{"compound": "SrPt4Si4", "space_group": "I422", "system": "element: Sr", "method": "PET-MAD, harmonic (on a structure that the potential relaxed and DFT didn't)", "lowest zone-center optical phonon frequency (MLIP, imaginary shown as negative) [cm^-1]": 37, "highest Γ-point phonon frequency without LO-TO splitting (machine-learning potential) [cm^-1]": 414, "MLIP-predicted frequency of the softest cell-doubling mode (negative for an unstable mode) [cm^-1]": 31, "wavenumber of the largest imaginary mode from a machine-learned force field (written as negative, 0 if absent) [cm^-1]": 0, "maximum phonon frequency (machine-learning potential) [cm^-1]": 447, "MLIP-predicted mean phonon wavenumber [cm^-1]": 188}
{"compound": "Na3VSeS3", "space_group": "Cc", "method": "a learned potential, harmonic, on a structure that the potential relaxed and DFT didn't", "lowest zone-center optical phonon frequency (MLIP, imaginary shown as negative) [cm^-1]": 33, "highest Γ-point phonon frequency without LO-TO splitting (machine-learning potential) [cm^-1]": 514, "MLIP-predicted frequency of the softest cell-doubling mode (negative for an unstable mode) [cm^-1]": 29, "wavenumber of the largest imaginary mode from a machine-learned force field (written as negative, 0 if absent) [cm^-1]": 0, "maximum phonon frequency (machine-learning potential) [cm^-1]": 514, "MLIP-predicted mean phonon wavenumber [cm^-1]": 183}
{"compound": "SrZnO2", "space_group": "Cmcm", "method": "a learned potential, harmonic, on a structure that the potential relaxed and DFT didn't", "lowest zone-center optical phonon frequency (MLIP, imaginary shown as negative) [cm^-1]": 11, "highest Γ-point phonon frequency without LO-TO splitting (machine-learning potential) [cm^-1]": 681, "MLIP-predicted frequency of the softest cell-doubling mode (negative for an unstable mode) [cm^-1]": -40, "wavenumber of the largest imaginary mode from a machine-learned force field (written as negative, 0 if absent) [cm^-1]": -40, "maximum phonon frequency (machine-learning potential) [cm^-1]": 705}
{"compound": "Pt2BiSb", "space_group": "P-6m2", "method": "a learned potential, harmonic, on a structure that the potential relaxed and DFT didn't", "lowest zone-center optical phonon frequency (MLIP, imaginary shown as negative) [cm^-1]": 63, "highest Γ-point phonon frequency without LO-TO splitting (machine-learning potential) [cm^-1]": 182, "MLIP-predicted frequency of the softest cell-doubling mode (negative for an unstable mode) [cm^-1]": 27, "wavenumber of the largest imaginary mode from a machine-learned force field (written as negative, 0 if absent) [cm^-1]": 0, "maximum phonon frequency (machine-learning potential) [cm^-1]": 193, "MLIP-predicted mean phonon wavenumber [cm^-1]": 99}
{"compound": "BiNbO4", "space_group": "C2/c", "method": "a learned potential, harmonic, on a structure that the potential relaxed and DFT didn't", "lowest zone-center optical phonon frequency (MLIP, imaginary shown as negative) [cm^-1]": -201, "highest Γ-point phonon frequency without LO-TO splitting (machine-learning potential) [cm^-1]": 892, "MLIP-predicted frequency of the softest cell-doubling mode (negative for an unstable mode) [cm^-1]": -181, "wavenumber of the largest imaginary mode from a machine-learned force field (written as negative, 0 if absent) [cm^-1]": -201, "maximum phonon frequency (machine-learning potential) [cm^-1]": 892, "measured": "BiNbO4 (Pnna): highest zone-centre phonon 894 cm⁻¹ (powder, Raman scattering at room temperature)"}
{"compound": "SrPtSb", "space_group": "I41md", "method": "a learned potential, harmonic, on a structure that the potential relaxed and DFT didn't", "lowest zone-center optical phonon frequency (MLIP, imaginary shown as negative) [cm^-1]": 60, "highest Γ-point phonon frequency without LO-TO splitting (machine-learning potential) [cm^-1]": 201, "MLIP-predicted frequency of the softest cell-doubling mode (negative for an unstable mode) [cm^-1]": 34, "wavenumber of the largest imaginary mode from a machine-learned force field (written as negative, 0 if absent) [cm^-1]": 0, "maximum phonon frequency (machine-learning potential) [cm^-1]": 206, "MLIP-predicted mean phonon wavenumber [cm^-1]": 110}
{"compound": "Hg2Tl", "space_group": "P6222", "method": "a learned potential, harmonic, on a structure that the potential relaxed and DFT didn't", "lowest zone-center optical phonon frequency (MLIP, imaginary shown as negative) [cm^-1]": -2, "highest Γ-point phonon frequency without LO-TO splitting (machine-learning potential) [cm^-1]": 75, "MLIP-predicted frequency of the softest cell-doubling mode (negative for an unstable mode) [cm^-1]": -2, "maximum phonon frequency (machine-learning potential) [cm^-1]": 87}
{"compound": "GdIrH3", "space_group": "Cmcm", "system": "element: H", "method": "a learned potential, harmonic, on a structure that the potential relaxed and DFT didn't", "lowest zone-center optical phonon frequency (MLIP, imaginary shown as negative) [cm^-1]": 95, "highest Γ-point phonon frequency without LO-TO splitting (machine-learning potential) [cm^-1]": 1831, "MLIP-predicted frequency of the softest cell-doubling mode (negative for an unstable mode) [cm^-1]": -743, "wavenumber of the largest imaginary mode from a machine-learned force field (written as negative, 0 if absent) [cm^-1]": -743, "maximum phonon frequency (machine-learning potential) [cm^-1]": 1835}
{"compound": "Li4BH4Cl3", "space_group": "P-43m", "method": "a learned potential, harmonic, on a structure that the potential relaxed and DFT didn't", "lowest zone-center optical phonon frequency (MLIP, imaginary shown as negative) [cm^-1]": -237, "highest Γ-point phonon frequency without LO-TO splitting (machine-learning potential) [cm^-1]": 2505, "MLIP-predicted frequency of the softest cell-doubling mode (negative for an unstable mode) [cm^-1]": -235, "wavenumber of the largest imaginary mode from a machine-learned force field (written as negative, 0 if absent) [cm^-1]": -237, "maximum phonon frequency (machine-learning potential) [cm^-1]": 2509}
{"compound": "CsKTa2S6", "space_group": "P3m1", "system": "element: K", "method": "a learned potential, harmonic, on a structure that the potential relaxed and DFT didn't", "lowest zone-center optical phonon frequency (MLIP, imaginary shown as negative) [cm^-1]": -55, "highest Γ-point phonon frequency without LO-TO splitting (machine-learning potential) [cm^-1]": 433, "MLIP-predicted frequency of the softest cell-doubling mode (negative for an unstable mode) [cm^-1]": -55, "wavenumber of the largest imaginary mode from a machine-learned force field (written as negative, 0 if absent) [cm^-1]": -55, "maximum phonon frequency (machine-learning potential) [cm^-1]": 436}
{"compound": "Y2Zr3O9", "space_group": "P-1", "method": "a learned potential, harmonic, on a structure that the potential relaxed and DFT didn't", "lowest zone-center optical phonon frequency (MLIP, imaginary shown as negative) [cm^-1]": -33, "highest Γ-point phonon frequency without LO-TO splitting (machine-learning potential) [cm^-1]": 760, "MLIP-predicted frequency of the softest cell-doubling mode (negative for an unstable mode) [cm^-1]": -50, "wavenumber of the largest imaginary mode from a machine-learned force field (written as negative, 0 if absent) [cm^-1]": -50, "maximum phonon frequency (machine-learning potential) [cm^-1]": 765}
{"compound": "Li2TlPb", "space_group": "Fm-3m", "method": "PET-MAD, harmonic, on a structure that the potential relaxed and DFT didn't", "lowest zone-center optical phonon frequency (MLIP, imaginary shown as negative) [cm^-1]": 57, "highest Γ-point phonon frequency without LO-TO splitting (machine-learning potential) [cm^-1]": 256, "MLIP-predicted frequency of the softest cell-doubling mode (negative for an unstable mode) [cm^-1]": 26, "wavenumber of the largest imaginary mode from a machine-learned force field (written as negative, 0 if absent) [cm^-1]": 0, "maximum phonon frequency (machine-learning potential) [cm^-1]": 287, "MLIP-predicted mean phonon wavenumber [cm^-1]": 150}
{"compound": "Sc6Rh30Ge19", "space_group": "P-6", "system": "element: Sc", "method": "a learned potential, harmonic, on a structure that the potential relaxed and DFT didn't", "lowest zone-center optical phonon frequency (MLIP, imaginary shown as negative) [cm^-1]": 53, "highest Γ-point phonon frequency without LO-TO splitting (machine-learning potential) [cm^-1]": 312, "MLIP-predicted frequency of the softest cell-doubling mode (negative for an unstable mode) [cm^-1]": 30, "wavenumber of the largest imaginary mode from a machine-learned force field (written as negative, 0 if absent) [cm^-1]": 0, "maximum phonon frequency (machine-learning potential) [cm^-1]": 314, "MLIP-predicted mean phonon wavenumber [cm^-1]": 179}
{"compound": "HgBeCl4", "space_group": "P42/m", "method": "a learned potential, harmonic, on a structure that the potential relaxed and DFT didn't", "lowest zone-center optical phonon frequency (MLIP, imaginary shown as negative) [cm^-1]": 19, "highest Γ-point phonon frequency without LO-TO splitting (machine-learning potential) [cm^-1]": 711, "MLIP-predicted frequency of the softest cell-doubling mode (negative for an unstable mode) [cm^-1]": 10, "wavenumber of the largest imaginary mode from a machine-learned force field (written as negative, 0 if absent) [cm^-1]": 0, "maximum phonon frequency (machine-learning potential) [cm^-1]": 711, "MLIP-predicted mean phonon wavenumber [cm^-1]": 217}
{"compound": "KNa3S2O8", "space_group": "P-3", "method": "a learned potential, harmonic, on a structure that the potential relaxed and DFT didn't", "lowest zone-center optical phonon frequency (MLIP, imaginary shown as negative) [cm^-1]": 75, "highest Γ-point phonon frequency without LO-TO splitting (machine-learning potential) [cm^-1]": 1234, "MLIP-predicted frequency of the softest cell-doubling mode (negative for an unstable mode) [cm^-1]": -12, "maximum phonon frequency (machine-learning potential) [cm^-1]": 1281}
{"compound": "SnS", "space_group": "P21/m", "method": "PET-MAD, harmonic, on a structure that the potential relaxed and DFT didn't", "lowest zone-center optical phonon frequency (MLIP, imaginary shown as negative) [cm^-1]": 49, "highest Γ-point phonon frequency without LO-TO splitting (machine-learning potential) [cm^-1]": 243, "MLIP-predicted frequency of the softest cell-doubling mode (negative for an unstable mode) [cm^-1]": 34, "wavenumber of the largest imaginary mode from a machine-learned force field (written as negative, 0 if absent) [cm^-1]": 0, "maximum phonon frequency (machine-learning potential) [cm^-1]": 288, "MLIP-predicted mean phonon wavenumber [cm^-1]": 141}
{"compound": "NaMgF3", "space_group": "R3c", "method": "a learned potential, harmonic, on a structure that the potential relaxed and DFT didn't", "lowest zone-center optical phonon frequency (MLIP, imaginary shown as negative) [cm^-1]": 95, "highest Γ-point phonon frequency without LO-TO splitting (machine-learning potential) [cm^-1]": 517, "MLIP-predicted frequency of the softest cell-doubling mode (negative for an unstable mode) [cm^-1]": 89, "wavenumber of the largest imaginary mode from a machine-learned force field (written as negative, 0 if absent) [cm^-1]": 0, "maximum phonon frequency (machine-learning potential) [cm^-1]": 603, "MLIP-predicted mean phonon wavenumber [cm^-1]": 285}
{"compound": "BiI2ClO6", "space_group": "P-1", "method": "a learned potential, harmonic, on a structure that the potential relaxed and DFT didn't", "lowest zone-center optical phonon frequency (MLIP, imaginary shown as negative) [cm^-1]": 30, "highest Γ-point phonon frequency without LO-TO splitting (machine-learning potential) [cm^-1]": 815, "MLIP-predicted frequency of the softest cell-doubling mode (negative for an unstable mode) [cm^-1]": -22, "wavenumber of the largest imaginary mode from a machine-learned force field (written as negative, 0 if absent) [cm^-1]": -22, "maximum phonon frequency (machine-learning potential) [cm^-1]": 832}
{"compound": "PdPtAuH", "space_group": "I4mm", "system": "element: H", "method": "a learned potential, harmonic, on a structure that the potential relaxed and DFT didn't", "lowest zone-center optical phonon frequency (MLIP, imaginary shown as negative) [cm^-1]": 86, "highest Γ-point phonon frequency without LO-TO splitting (machine-learning potential) [cm^-1]": 1162, "MLIP-predicted frequency of the softest cell-doubling mode (negative for an unstable mode) [cm^-1]": 41, "wavenumber of the largest imaginary mode from a machine-learned force field (written as negative, 0 if absent) [cm^-1]": 0, "maximum phonon frequency (machine-learning potential) [cm^-1]": 1184, "MLIP-predicted mean phonon wavenumber [cm^-1]": 251}
{"compound": "Ta3NTe3", "space_group": "P63/m", "system": "element: Te", "method": "a learned potential, harmonic, on a structure that the potential relaxed and DFT didn't", "lowest zone-center optical phonon frequency (MLIP, imaginary shown as negative) [cm^-1]": 58, "highest Γ-point phonon frequency without LO-TO splitting (machine-learning potential) [cm^-1]": 384, "MLIP-predicted frequency of the softest cell-doubling mode (negative for an unstable mode) [cm^-1]": 32, "wavenumber of the largest imaginary mode from a machine-learned force field (written as negative, 0 if absent) [cm^-1]": 0, "maximum phonon frequency (machine-learning potential) [cm^-1]": 384, "MLIP-predicted mean phonon wavenumber [cm^-1]": 164}
{"compound": "SrPd2H3", "space_group": "Immm", "method": "a learned potential, harmonic, on a structure that the potential relaxed and DFT didn't", "lowest zone-center optical phonon frequency (MLIP, imaginary shown as negative) [cm^-1]": 109, "highest Γ-point phonon frequency without LO-TO splitting (machine-learning potential) [cm^-1]": 1070, "MLIP-predicted frequency of the softest cell-doubling mode (negative for an unstable mode) [cm^-1]": 45, "wavenumber of the largest imaginary mode from a machine-learned force field (written as negative, 0 if absent) [cm^-1]": 0, "maximum phonon frequency (machine-learning potential) [cm^-1]": 1139, "MLIP-predicted mean phonon wavenumber [cm^-1]": 409}
{"compound": "Li2CaPd3", "space_group": "P6/mmm", "system": "element: Ca", "method": "PET-MAD, harmonic (on a structure that the potential relaxed and DFT didn't)", "lowest zone-center optical phonon frequency (MLIP, imaginary shown as negative) [cm^-1]": 50, "highest Γ-point phonon frequency without LO-TO splitting (machine-learning potential) [cm^-1]": 485, "MLIP-predicted frequency of the softest cell-doubling mode (negative for an unstable mode) [cm^-1]": 43, "wavenumber of the largest imaginary mode from a machine-learned force field (written as negative, 0 if absent) [cm^-1]": 0, "maximum phonon frequency (machine-learning potential) [cm^-1]": 497, "MLIP-predicted mean phonon wavenumber [cm^-1]": 210}
{"compound": "Sb2SiO5", "space_group": "P21/c", "method": "a learned potential, harmonic, on a structure that the potential relaxed and DFT didn't", "lowest zone-center optical phonon frequency (MLIP, imaginary shown as negative) [cm^-1]": 29, "highest Γ-point phonon frequency without LO-TO splitting (machine-learning potential) [cm^-1]": 1032, "MLIP-predicted frequency of the softest cell-doubling mode (negative for an unstable mode) [cm^-1]": 22, "wavenumber of the largest imaginary mode from a machine-learned force field (written as negative, 0 if absent) [cm^-1]": 0, "maximum phonon frequency (machine-learning potential) [cm^-1]": 1063, "MLIP-predicted mean phonon wavenumber [cm^-1]": 418}
{"compound": "HfVH3", "space_group": "P4/nmm", "system": "element: H", "method": "PET-OMat, harmonic (on a structure that the potential relaxed and DFT didn't)", "lowest zone-center optical phonon frequency (MLIP, imaginary shown as negative) [cm^-1]": 93, "highest Γ-point phonon frequency without LO-TO splitting (machine-learning potential) [cm^-1]": 1333, "MLIP-predicted frequency of the softest cell-doubling mode (negative for an unstable mode) [cm^-1]": 42, "wavenumber of the largest imaginary mode from a machine-learned force field (written as negative, 0 if absent) [cm^-1]": 0, "maximum phonon frequency (machine-learning potential) [cm^-1]": 1367, "MLIP-predicted mean phonon wavenumber [cm^-1]": 812}